DFT (PBEsol) predicts that cubic Ag2NiSn (space group Fm-3m, #225) (P = 3 GPa) has a DOS within ~0.2 eV of E_F of 0.478 states/eV per atom and a mean carrier speed at the Fermi energy of 6.814 10⁵ m/s.
DFT-LDA gives cubic SrMoO3 (space group Pm-3m, #221) a DOS within ~0.2 eV of E_F of 0.368 states/eV per atom.
DFT (PBE) gives rhombohedral CuAlSn2O6 (space group R3, #146) (remark: doubtful) a DOS within ~0.2 eV of E_F of 0.160 states/eV per atom.
DFT (PBEsol) gives AlB2-type ScB2 (space group P6/mmm, #191) a DOS within ~0.2 eV of E_F of 0.308 states/eV per atom, a mean carrier speed at the Fermi energy of 6.076 10⁵ m/s, an arithmetic mean of the Voigt and Reuss shear moduli of 202.9 GPa, a Young's modulus E in the Hill approximation of 455.3 GPa, a single-crystal elastic constant C11 of 512.9 GPa and a single-crystal elastic constant C12 of 49.10 GPa. In the lab, ScB2 (P6/mmm) shows a Young's modulus of 480 GPa (experiment quoted from Levchenko et al.).